{"formula": "TlAlPAs", "sg": "P3m1", "case": "thallium-site tin (SnTl), 1 in 9", "xc": "PBEsol", "a [Å]": 4.093, "cell parameter along the c axis [Å]": 6.847, "mean dopant-site bond length (CN = 4) [Å]": 2.580, "per-atom volume change ΔV/V0 [%]": -0.132}
{"formula": "In3Al2GaN6", "sg": "P31m", "xc": "PBEsol", "a [Å]": 5.755, "cell parameter along the c axis [Å]": 5.465}
{"formula": "LiNbS3", "sg": "R-3", "case": "lithium-site cadmium (CdLi), 1 in 6", "xc": "PBEsol", "a [Å]": 6.142, "cell parameter along the c axis [Å]": 17.49, "mean dopant-site bond length (CN = 6) [Å]": 2.662, "per-atom volume change ΔV/V0 [%]": 0.827}
{"formula": "In2Al2N3P", "sg": "Pmm2", "case": "Mg substituting for Al (next to 2 N), 1 in 8", "xc": "PBEsol", "a [Å]": 3.402, "cell length b [Å]": 3.506, "cell parameter along the c axis [Å]": 10.03, "mean dopant-site bond length (CN = 2) [Å]": 2.097, "per-atom volume change ΔV/V0 [%]": 0.686}
{"formula": "WTi3O8", "sg": "Cmmm", "xc": "PBE", "a [Å]": 6.596, "cell length b [Å]": 6.719, "cell parameter along the c axis [Å]": 5.912}
{"formula": "CdZn3O4", "sg": "R3m", "case": "N substituting for O (site 4 of 4), 6.25% N", "xc": "PBE", "a [Å]": 3.327, "cell parameter along the c axis [Å]": 33.35, "mean dopant-site bond length (CN = 4) [Å]": 2.021, "per-atom volume change ΔV/V0 [%]": -0.405}
{"formula": "ReSTe", "sg": "F-43m", "xc": "PBEsol", "a [Å]": 10.03, "calculated density [g/cm^3]": 9.117, "average distance from each atom to its closest neighbor [Å]": 2.483, "minimum distance between any two atoms [Å]": 2.329, "measured": "a = 10.044 Å (296 K, diffraction)"}
{"formula": "ordered InGa0.5Al0.5O3", "sg": "Cm", "xc": "PBEsol", "a [Å]": 12.27, "cell length b [Å]": 3.200, "cell parameter along the c axis [Å]": 5.952}